Computed values

DFT (PBEsol) gives a neutral As-on-Ga antisite in In3GaPAs3 (R3m) (32-atom cell) (remark: doubtful) a net spin moment of the cell of 0.166 μB and a largest spin moment on one atom of 0.023 μB.

HSE06@PBE predicts that Al2Ga3In3N8 (No. 156) has a calculated widest gap near the Fermi level of 1.463 eV and a calculated gap between filled and empty levels of 1.463 eV.

r2SCAN+rVV10 gives an atomically thin sheet of r-BN (1-layer) a calculated smallest direct gap of 5.423 eV. As measured, BN (hexagonal (h-BN), P63/mmc) has a smallest direct gap of 6.45 eV (film, doped, 300 K, photocurrent excitation spectroscopy).

PBE+U gives Ta substituting for Ti in tetragonal PbTiO3 (P4mm) (25% Ta) (remark: doubtful) a net spin moment of the cell of 0.156 μB and a largest spin moment on one atom of 0.046 μB.

hybrid DFT (HSE06) predicts that an atomically thin sheet of Te4TiV (No. 10) (1-layer) (remark: doubtful: this k-mesh is coarse for a metal) has a work function of 5.03 eV.

PET-OMAD-S (machine-learned potential) predicts that Pb on the In site (PbIn) in half-Heusler InLiSn (No. 216) (1 of 8 replaced) has a substitution energy of 0.59 eV.

DFT (PBE) predicts that Au2In3Sn (No. 160) has a density of states within about 0.2 eV of the Fermi level of 0.389 states/eV per atom.

DFT (PBE) predicts that the (10-10) surface of TiFeS2 (P-3m1) (5.8 Å film) has a surface energy of 0.57 J/m2.

r2SCAN+D3(BJ) predicts that a sheet of SnGeS2Se2 (C2/m) (2 layers) has a mean distance to the nearest neighbour of 2.513 Å, a height between the outermost atoms of 9.323 Å and a mean spacing of the layers of 6.152 Å.

PET-OMat-S+D3(BJ) (machine-learned potential) predicts that Na2S3 (No. 36) has a formation energy of -0.82 eV/atom. As measured, Na2S3 (phase not stated) has a formation enthalpy of -103.4 kcal/mol (298 K).

SevenNet-l3i5 (machine-learned potential) gives C on the N site (CN) (next to 5 Sc and 1 Y) in N3Sc2Y (No. 139) (1 of 15 replaced) a substitution energy of 3.10 eV.

r2SCAN+rVV10 predicts that neutral interstitial Mo (Mo_i) in Mo2S3Te (No. 156) (supercell size: 24 atoms) (remark: doubtful: the cells may differ in a second way, such as a distortion that only some of them made, so their differences needn't come from the stated change) has a largest shift of a host atom of 1.003 Å.

DFT (PBEsol) gives Br6Cd2CsRb (No. 225) a volume of 32.8 Å³/atom.

DFT (PBEsol) gives a neutral missing Ge atom (VGe) in GeN2Zn (No. 160) (28-atom supercell, -0.8% in-plane biaxial strain, (0001)-oriented in the ordered crystal's frame) (remark: doubtful: the moment doesn't fit the electron count, so bands are partly filled on this k-mesh) a net spin moment of the cell of 1.778 μB and a largest spin moment on one atom of 0.383 μB.

MACE-MPA-0 (machine-learned potential) gives K12C2TeSe (P2/m) a shear modulus (Hill average) of 3.22 GPa, a Young's modulus (Hill average) of 8.71 GPa, a highest zone-centre vibration of the computed cell of 262.5 cm⁻¹, an energy of mixing from K6CSe and K6CTe in the R-3m structure of -0.760 meV/atom, a Poisson's ratio (Hill average) of 0.353 and a longitudinal speed of sound in a polycrystal of 3.073 km/s.

DFT-LDA gives P on the Se site (PSe) (site 8 of 8) in GaIn7Se8 (No. 6) (P doping level: 6.25%) a calculated gap between filled and empty levels of 0.000 eV.